With AM05, we obtain for ordered NaMg0.5Zn0.5Sb0.25As0.75 [No. 42] an electron effective mass of 0.03 m₀. Calculations on strontium orthogermanate (Sr2GeO4) [No. 40] with mBEEF yield a calculated band gap of 4.18 eV. With PET-OMat-S (machine-learned potential), we obtain for Li4MgN2 [No. 166] a formation energy per atom of -0.41 eV per atom. With r²SCAN+D3(BJ), we obtain for La3N2 [No. 166] (fixed Y3N2 cell) a mean NN distance of 2.505 Å and a mean distance between the La site and its first-shell neighbors of 2.537 Å. Calculations on K2Li2PtO4 [No. 12] with MACE-MPA-0 (machine-learned potential) yield a V/N of 12.7 Å^3/atom. Calculations on Ga4CO4 [No. 82] (+1% [110] uniaxial strain) with PET-MAD-S 1.6 (machine-learned potential) yield a V/N of 13.0 Å^3/atom. With evGW0@r²SCAN, we obtain for ordered KNa0.5Li0.5Te0.25Se0.75 [No. 42] a calculated band gap of 4.07 eV. As measured, unstrained KN3 (I4/mcm) has a static permittivity of 6.9. Calculations on tetragonal potassium azide (-2% [100] uniaxial strain) with r²SCAN yield a total (electronic + ionic) dielectric constant of 5.1. Calculations on Y3SbBi2 [No. 164] with r²SCAN yield a N(E) within ~0.2 eV of E_F of 0.116 states/eV per atom. With optB88-vdW, we obtain for HfAu2 [No. 139] a N(E) within ~0.2 eV of E_F of 0.521 states/eV per atom and a Fermi-surface average of v_F of 3.111 10⁵ m/s. With HSE12s, we obtain for CaTaIr2Al [No. 119] (remark: without LO-TO splitting) a highest-frequency Γ mode without LO–TO splitting of 334 1/cm. With PBEsol+D4, we obtain for KHF [No. 12] (remark: without LO-TO splitting) a highest-frequency Γ mode without LO–TO splitting of 3987 1/cm. Calculations on ordered HfSe1.5Te0.5 [No. 156] (-0.75% [1-100] uniaxial strain) with rVV10 yield a N(E) within ~0.2 eV of E_F of 0.205 states/eV per atom, an elastic strain energy of 0.483 meV per atom and a σ (uniaxial, tension positive) of -0.649 GPa. With PBEsol, we obtain for Ta3Ir6CuAu2 [No. 71] a formation energy per atom of -0.36 eV per atom. Calculations on Heusler Rh2CuSn with PET-OMat-S (machine-learned potential) (remark: without LO-TO splitting) yield a highest-frequency Γ mode without LO–TO splitting of 200 1/cm. Calculations on Ag6CuNiIn4 [Cm] with r²SCAN (remark: doubtful) yield a N(E) within ~0.4 eV of E_F of 0.318 states/eV per atom. Calculations on Zn3Se2Te [No. 156] with optPBE-vdW (remark: without LO-TO splitting) yield a highest-frequency Γ mode without LO–TO splitting of 213 1/cm. Calculations on Sr2AuSb [No. 123] with PBEsol yield a second-order elastic constant C13 of 31.58 GPa, a second-order elastic constant C33 of 68.24 GPa, a second-order elastic constant C44 of 22.36 GPa, a direction-averaged Drude plasma frequency of 3.559 eV, a free-carrier plasma energy in the c direction of 5.307 eV and a mean ρ_0 × λ over crystal directions of 27.31 10⁻¹⁶ Ω m². With HSE06+BSE, we obtain for NaLiGeF6 [No. 149] a binding energy E_b of the lowest-energy direct exciton of 3.220 eV, a first bright exciton energy E_X of 6.368 eV and a n at 589 nm including e–h interaction of 1.451. Calculations on fluorine (F) [No. 12] (under an applied pressure of 1.5 GPa) with r²SCAN-L yield a calculated minimum direct band gap of 2.716 eV. Calculations on alpha-magnesium sesquicarbide (-1.2% biaxial strain parallel to (001)) with BEEF-vdW yield an elastic strain energy of 2.391 meV per atom and a mean in-plane stress (negative in compression) of -2.431 GPa. With PET-OMat-S (machine-learned potential), we obtain for ordered W0.5Mo0.5SiC2 [No. 156] (+1% [0001] uniaxial strain) a V/N of 11.6 Å^3/atom. With HSE06, we obtain for KTaAs2 [I-42d] (-0.8% biaxial strain in the (001) plane) an a-axis lattice constant of 7.065 Å, a c-axis length of 10.91 Å, a crystallographic density D_x of 4.513 g/cm^3, a mean NN distance of 2.676 Å, a shortest center-to-vertex distance in the K coordination polyhedron of 3.385 Å and a longest K–neighbour distance in the first coordination sphere of 3.385 Å. Experiment gives YSi2 (P6/mmm) a = 3.85, c = 4.14 Å (diffraction) and a density of 4.265 g/cm³ (hexagonal, X-ray). With r²SCAN, we obtain for hexagonal yttrium disilicide an a-axis lattice constant of 4.081 Å, a c-axis length of 3.981 Å, a crystallographic density D_x of 4.195 g/cm^3, a mean NN distance of 2.599 Å, a shortest center-to-vertex distance in the Y coordination polyhedron of 3.085 Å and a longest Y–neighbour distance in the first coordination sphere of 3.085 Å.